crystal & symmetry & case & experimental value & functional & remark & result \\
\hline
B1 RbCl & - & - & bulk modulus 15.6 GPa (ultrasonic) & PBE+D3(BJ) & - & bulk modulus K 17 GPa \\
scandium indium gallium oxide (ScInGa$_{2}$O$_{6}$) & R3 & +2.25% biaxial strain parallel to (0001) & - & MACE-MPA-0 (machine-learned potential) & - & average volume per atom 11.5 A^3/atom \\
strontium palladium arsenide (SrPd$_{2}$As$_{2}$) & I4/mmm & - & - & DFT (PBEsol) & - & average volume per atom 19.5 A^3/atom \\
intermetallic LiRhAl$_{2}$ & Fm$\bar{3}$m & - & - & DFT (PBEsol) & - & mean density of states in a window of roughly ±0.2 eV centred on E$_{F}$ 0.373 states/eV per atom; average electron speed at the Fermi level 8.141 10⁵ m/s; isotropic shear modulus μ (Hill approximation) 62.82 GPa; E$_{VRH}$ 161.8 GPa; C11 167.2 GPa; C12 106.7 GPa \\
HgZnSSe & R3m & uniaxial strain ε = +2% along [0001] & - & DFT (PBEsol) & doubtful: the gap is so narrow that the bands may be crossed or inverted & calculated bandgap energy 0.11 eV \\
HfTi2N3 & P-3m1 & - & - & DFT (PBEsol) & - & formation energy from the elements -1.93 eV atom⁻¹ \\
Sn$_{2}$OF$_{2}$ & C2/m & uniaxial strain ∥ [001]: -2.25%, transverse dimensions constant & - & HSE06@PBE & - & calculated direct gap E$_{g}$,dir 3.271 eV \\
ordered In$_{0.5}$Ga$_{0.5}$N & P3m1 & +1% biaxial strain parallel to (10$\bar{1}$0) & In0.5Ga0.5N (alloy, wurtzite, P63mc): band gap 1.75 eV (film, 295 K, optical absorption) & GW (G₀W₀@PBE) & - & calculated direct gap E$_{g}$,dir 0.389 eV \\